Calculated properties

Within PET-OMAD-S (machine-learned potential), trigonal TiSiC₂ (P3m1) (remark: without LO-TO splitting) is found to have a highest optical phonon frequency at Γ of 820 1/cm.

trigonal B₃AlIn₂N₆ (P31m) was studied in r2SCAN meta-GGA, where its formation energy per atom equals -0.30 eV/atom.

Within DFT (PBE), monoclinic Ge₃SiO₈ (P2) ([001], [010] shear strain component = +3%) is found to have a total energy per atom referenced to zero strain of 3.426 meV atom⁻¹ and a shear stress of 4.021 GPa.

ZrHfO4 (P-4m2) (at 6 GPa) was studied in DFT (PBE), where its dilatation ΔV/V equals -3.227 %.

orthorhombic ScHf₂Nb (Pmm2) was studied in DFT (PBE), where its formation energy per atom equals 0.09 eV/atom.

cubic Li₅BiO (F-43m) was studied in DFT (PBEsol), where its mean atomic volume equals 17.0 Å3/atom.

hexagonal WSbI (P-6m2) was studied in rev-vdW-DF2, where its formation energy per atom equals 0.48 eV/atom.

trigonal WMoN₂ (P3m1) was studied in revTPSS (remark: doubtful: it includes the strain energy of another functional's geometry), where its formation energy per atom equals -0.35 eV/atom.

orthorhombic tantala (Cmmm) (+0.8% biaxial strain parallel to (001)) was studied in DFT (PBEsol), where its total energy per atom referenced to zero strain equals 3.179 meV atom⁻¹ and its average in-plane stress (tensile positive) equals 4.533 GPa.

CO2 (P42/mnm) was studied in PW91, where its mean atomic volume equals 9.8 Å3/atom. As measured, CO2 (Pa-3) has a volume of 14.82 Å³/atom (150 K, diffraction).

Within SevenNet-l3i5 (machine-learned potential), CoAg (P-6m2) is found to have a polycrystalline shear modulus in the Voigt-Reuss-Hill approximation of 44.28 GPa, a Hill-averaged Young's modulus of 119.8 GPa, a C11 of 225.3 GPa, a C12 of 144.0 GPa, a C13 of 71.08 GPa and a C33 of 213.9 GPa.

Within rVV10, CaF2-type cobalt disilicide is found to have a calculated energy gap of 0.00 eV.

Within DFT (PBE), rhombohedral CdHfP₂ (R3m) (pressure: 1 GPa) is found to have a calculated smallest direct gap of 1.732 eV.

rhombohedral ZrTiN₂ (R-3m) was studied in LAK, where its density of states within about 0.2 eV of the Fermi energy equals 0.377 states/eV per atom.

Sr3Zr2TiO9 (Cmmm) was studied in r2SCAN+rVV10, where its electron effective mass equals 0.72 m0.

hexagonal cobalt(II) telluride (P6₃/mmc) was studied in DFT-LDA, where its calculated energy gap equals 0.00 eV.

HfTiV2O8 (Cm) was studied in DFT (PBEsol), where its mean atomic volume equals 12.2 Å3/atom.

Within DFT (PBEsol), cubic La₃GaBr₃ (Pm-3m) (remark: doubtful: it includes the strain energy of another functional's geometry) is found to have a formation energy per atom of -1.53 eV/atom.

orthorhombic Zr₃NbTi₄Si₈ (Pmm2) (+2.4% biaxial strain parallel to (010)) was studied in DFT (PBE), where its mean atomic volume equals 16.4 Å3/atom.

Within DFT-LDA, rhombohedral copper chromium disulfide (R3m) (+2% biaxial strain parallel to (0001)) is found to have a maximum atom-resolved spin moment of 2.796 Bohr magnetons. In the lab, unstrained CuCrS2 (R3m) shows an ordered moment of 2.37 μB (for Cr, by neutron diffraction).

orthorhombic WTiO₄ (Cmmm) (uniaxial [001] strain of -0.5%) was studied in DFT (PBEsol), where its mean atomic volume equals 10.7 Å3/atom.

Within DFT (PBEsol), Pb2SeTe (R-3m) (+2% biaxial strain in the (0001) plane, other dimensions held) is found to have an average nearest-neighbor distance of 3.145 angstrom, a minimum first-shell distance around Pb of 3.110 angstrom and a maximum distance from Pb to its first-shell neighbors of 3.248 angstrom.

Within DFT (PBE), orthorhombic GeSiO₄ (Cmmm) is found to have an electron effective mass of 0.32 m0.

Within DFT (PBEsol), cubic AuZnAl (F-43m) is found to have a bulk modulus of 107 GPa.